Calculated properties

ordered Cd0.25Zn0.75S0.75Se0.25 (Amm2), Sb_S defect (next to 4 Zn), 1/12 substitution; r2SCAN; unit cell dimension a: 3.943 angstrom; b lattice parameter: 7.889 angstrom; c: 11.42 angstrom; average distance from the dopant site to its 4 nearest neighbors: 2.604 angstrom; change in average atomic volume: 2.175 %
stannite-type Cu2CdSnS4, Te_Cd defect, 1/4 substitution; BEEF-vdW; calculated energy gap between occupied and unoccupied states: 0.029 eV
Fe4Co3PtNi2 (P4mm), (110) face, thickness t = 6.0 Å; PBEsol; average DOS within approximately ±0.2 eV of the Fermi level: 0.870 states/eV per atom; largest single-site spin moment (m_max): 2.930 Bohr magnetons
ordered V3Sn0.5Ge0.5 (Pm-3), neutral Vac_Ge defect, 32-atom supercell; HISS; average DOS within approximately ±0.4 eV of the Fermi level: 0.699 states/eV per atom
TaRhCu4 (F-43m), Fe_Rh defect, 1/4 substitution; PET-OMat-S (machine-learned potential); substitution energy: 1.52 eV
LaH2I (R-3m), sheet, 2 layers; HSEsol; calculated bandgap energy: 2.91 eV
TaCo2P2 (P-3m1), As substituting for P, 1 in 12; r2SCAN+SOC (remark: doubtful: it includes the strain energy of another functional's geometry); substitution energy: 1.30 eV
CsInBr2 (C2/c), (001) surface, 13.3 Å film; sX-LDA; calculated bandgap energy: 2.77 eV
LaNiGa (P63/mmc); PET-OMat-S (machine-learned potential) (remark: doubtful: it relaxed to a cell whose proportions differ from the given one's by over 8%); Voigt–Reuss–Hill shear modulus: 14.56 GPa; VRH Young's modulus: 40.89 GPa; elastic stiffness constant C11: 105.4 GPa; elastic stiffness constant C12: 80.65 GPa; elastic stiffness constant C13: 62.44 GPa; elastic stiffness constant C33: 65.91 GPa
Mg2Cd4Se3Te3 (Cm), In_Mg defect (next to 3 Se and 1 Te), 1/6 substitution; r2SCAN; substitution energy: 2.13 eV
Mg2Zn2SeTe3 (Pm), As substituting for Se, 1 in 4; PBEsol; substitution energy: 1.87 eV
AlGa4Sb3Se3 (Pmm2); r2SCAN; volume per atom: 28.3 A^3/atom
Cs2AlF5 (P4/mmm), Ga_Al defect, 1/4 substitution; r2SCAN; unit cell dimension a: 6.586 angstrom; c: 3.877 angstrom; average distance from the dopant site to its 6 nearest neighbors: 1.914 angstrom; change in average atomic volume: 0.875 %
ordered Sr0.5Ca0.5TiO3 (I-42m), (100) face, thickness t = 10.8 Å; LDA+U (remark: doubtful: it includes the strain energy of another functional's geometry); surface energy per unit area: 1.42 J/m^2
theta-Al2O3 (C2/m), Ge_Al defect (6-fold site), 1/12 substitution; r2SCAN; net spin magnetic moment per cell: 1 Bohr magnetons; largest single-site spin moment (m_max): 0.386 Bohr magnetons
ScPbIO6 (P312), (11-20) face, thickness t = 10.7 Å; HSE06; ionization potential: 7.95 eV
ordered In0.8Ga0.2Te (Immm); PET-MAD-S 1.6 (machine-learned potential); Voigt–Reuss–Hill shear modulus: 17.48 GPa; VRH Young's modulus: 45.70 GPa; VRH Poisson's ratio: 0.307; longitudinal sound velocity vl (polycrystalline): 3.085 km/s; transverse elastic wave velocity in the polycrystal: 1.627 km/s; θD from the mean sound velocity: 175.6 K
ScS (P63/mmc); r2SCAN; heat of formation: -2.16 eV atom⁻¹ [experiment: ScS (Fm-3m): formation enthalpy -413 kJ/mol (powder, 298 K, mass-loss Knudsen effusion)]
LaYMg2Cd4 (P4/mmm); PBEsol; average DOS within approximately ±0.4 eV of the Fermi level: 0.380 states/eV per atom; Voigt–Reuss–Hill shear modulus: 27.46 GPa; VRH Young's modulus: 71.11 GPa; elastic stiffness constant C11: 103.3 GPa; elastic stiffness constant C12: 23.63 GPa; elastic stiffness constant C13: 46.83 GPa
ordered In0.6Al0.4P0.2Sb0.8 (R3m), (11-20) face, thickness t = 6.6 Å; HSE12s; electron affinity χ: 4.50 eV
BaSrPBr (R3m), (11-20) face, thickness t = 6.8 Å; HSE06; surface energy per unit area: 0.66 J/m^2
BaZnSn2 (C2/c), Ag_Zn defect, 1/8 substitution; PBEsol; average DOS within approximately ±0.4 eV of the Fermi level: 0.316 states/eV per atom
Cu2ZnAlTe4 (I-42m), neutral V_Al defect, 32-atom supercell; HISS; average DOS within approximately ±0.4 eV of the Fermi level: 0.441 states/eV per atom
Rh8Ni (I4/mmm), (110) face, thickness t = 22.5 Å; r2SCAN+rVV10; surface energy per unit area: 2.99 J/m^2
NiAgCu5 (I4mm); r2SCAN (remark: doubtful: it includes the strain energy of another functional's geometry); heat of formation: 0.07 eV atom⁻¹
LaCoSb2 (P4/nmm), (100) face, thickness t = 6.5 Å; WC; calculated bandgap energy: 0.00 eV
Ti5Ru3, (110)-oriented film, about 9 Å thick, with nickel in place of the outermost ruthenium; HSE06; calculated bandgap energy: 0.00 eV
SnSSe (P63mc), Cl substituting for Se, 12.5% Cl; r2SCAN+D3(BJ); calculated max. energy gap near EF: 0.845 eV; calculated energy gap between occupied and unoccupied states: 0.000 eV [experiment: SnSSe (alloy, P-3m1): band gap 1.59 eV (nanostructure, diffuse reflectance)]
tetragonal perovskite PbTiO3, Hf_Pb defect, 1/8 substitution; PET-OMat-S (machine-learned potential); substitution energy: -2.82 eV
Ru3CuAl8 (Immm), (010) face, thickness t = 8.3 Å; HSE06 (remark: doubtful); vacuum work function: 3.16 eV
NbWB (Cmcm), (001) face, thickness t = 7.9 Å; HSE06; vacuum work function: 3.77 eV
Gd2O3 (Ia-3), Er substituting for Gd (site 2 of 2), 1 in 16; HSE06 (remark: doubtful); calculated max. energy gap near EF: 5.109 eV [experiment: undoped Gd2O3 (Ia-3): band gap 5.3 eV (approximate)]